Simulation summary

Experimentally, NiPS3 (C2/m) has a highest zone-centre phonon of 589.6 cm⁻¹ (monoclinic layered, single crystal, 4 K, Raman scattering). According to r²SCAN+rVV10, NiPS₃ [C2/m, no. 12] (remark: without LO-TO splitting) has a top optical phonon of 574 cm-1.
At the r²SCAN with spin–orbit coupling level, CaAuP [P6₃/mmc, no. 194] (remark: The undoped crystal's own electrons and holes change the coefficient by 10 μV/K or more up to 10²⁰ per cm³ at 300 K, up to 10²⁰ at 600 K and up to 10²⁰ at 900 K, and the second set's often at heavier doping and lower temperature too. Those values, of which some even have their sign reversed, hang on the overlap, and on giving electrons and holes the same relaxation time. r2SCAN can close a real gap) shows a undoped conductivity over relaxation time (300 K) of 24 ×10¹⁸ per Ω m s, a undoped conductivity over relaxation time (600 K) of 27 ×10¹⁸ per Ω m s and a undoped conductivity over relaxation time (900 K) of 31 ×10¹⁸ per Ω m s.
At the r2SCAN meta-GGA level, Ag₃NbTe₂S₂ [Cmm2, no. 35] (remark: signs depend on the cell's orientation) shows a second-harmonic coefficient (d31) of 15.5 pm/V, a second-harmonic coefficient (d33) of -14.5 pm/V and a second-harmonic coefficient (d32) of -0.29 pm/V.
According to r2SCAN meta-GGA, LiLaTiO4 [P4/nmm] has a highest polar longitudinal frequency of 886 cm-1.